[GGA-PBE] rock salt GeSe: volume per atom = 22.7 A^3/atom [lab value: GeSe (Pnma): volume 22.91 Å³/atom (diffraction)]
[B3PW91] half-Heusler ZnLiP: calculated smallest direct gap = 2.632 eV
[WC] ordered Ge₀.₂₅Si₀.₇₅O₂ (space group Cmmm, No. 65): calculated smallest direct gap = 3.502 eV
[GGA-PBEsol] hafnium tantalum nitride (HfTaN₂) (space group C2/m, No. 12): ρ_calc = 14.40 g/cm³, mean nearest-neighbour distance = 2.227 Å, cell length a = 12.67 Å, unit-cell edge length b = 2.987 Å, c-axis length = 7.758 Å, β (conventional cell) = 114.0 °
[GGA-PBEsol] anatase-type ZrO₂ (space group I4₁/amd, No. 141) (remark: doubtful): directional harmonic mean hole mass ⟨1/m_h*⟩⁻¹ = 1.190 m_e
[GGA-PBEsol] indium gallium aluminum nitride (InGaAl₄N₆) (space group Cm, No. 8), -2.25% uniaxial strain along [010]: cell length a = 11.75 Å, unit-cell edge length b = 3.114 Å, c-axis length = 7.628 Å, ρ_calc = 4.634 g/cm³, mean nearest-neighbour distance = 1.908 Å, shortest N–X distance (X in the first shell) = 1.862 Å
[r²SCAN] lanthanum iron aluminum oxide (La₂FeAlO₆) (space group P4/mmm, No. 123): volume per atom = 11.4 A^3/atom
[PBE+D3(BJ)] 2H-WSe2 (space group P63/mmc), -2% biaxial strain in the (0001) plane: volume per atom = 19.2 A^3/atom [lab value: unstrained WSe2 (P63/mmc): volume 20.26 Å³/atom (diffraction)]
[GGA-PBEsol] In₃SbTe₆, ultrathin sheet (remark: doubtful): electron affinity = 5.08 eV
[GGA-PBEsol] Pb3SiS (space group P3m1), at 2 GPa: volume per atom = 25.8 A^3/atom
[LDA] barium palladium phosphide (BaPd₂P₂) (space group P4/mmm, No. 123): electronic density of states near the Fermi level (within about 0.2 eV) = 0.334 states/eV per atom
[GGA-PBE] La3PrO4Cl4 (space group I4mm): maximum site-projected spin moment = 1.895 μB
[GGA-PBEsol] A15 AlNb₃, -3% biaxial strain in the (001) plane: volume per atom = 16.4 A^3/atom
[GGA-PBEsol] tantalum chromium molybdenum carbide (TaCrMoC₃) (space group P3m1, No. 156), -1% biaxial strain in the (0001) plane: net magnetization = 0.25 μ_B/atom
[BLYP] ruthenium iridium oxide (RuIrO₄) (space group P4̄2₁m, No. 113), +3% biaxial strain in the (110) plane: electronic density of states near the Fermi level (within about 0.4 eV) = 0.512 states/eV per atom
[GGA-PBE] tantalum platinum sulfide (TaPtS₄) (space group P2/m, No. 10) (remark: doubtful: it includes the strain energy of another functional's geometry): E_form = -0.56 eV atom⁻¹